Computed values

With DFT (r2SCAN), we obtain for Br₄Cl₆Cs₄Mg₃ [Cmce] a shear modulus of 9 GPa and a tensile modulus of 23 GPa. With r2SCAN+rVV10, we obtain for alpha-GeSe [Pnma] (no spin) a calculated direct band gap of 1.03 eV. Experiment gives GeSe (Pnma) a smallest direct gap of 1.15 eV (single crystal, room-temperature absorption).